Calculated properties

Ca3Ga3SnGe2H3 (space group R3, #146); DFT (PBEsol); volume: 17.9 A^3/atom
CoCuAl3 (space group P3m1, #156); EAM (force field); volume: 15.7 A^3/atom
rutile MgF2 (space group P42/mnm), at 6 GPa; DFT (PBEsol); volume: 10.3 A^3/atom; vs experimental value: MgF2 (P42/mnm) at ambient pressure: volume = 10.88 Å³/atom (diffraction)
NaLi5S3 (space group Imm2, #44); DFT (PBEsol); volume: 16.5 A^3/atom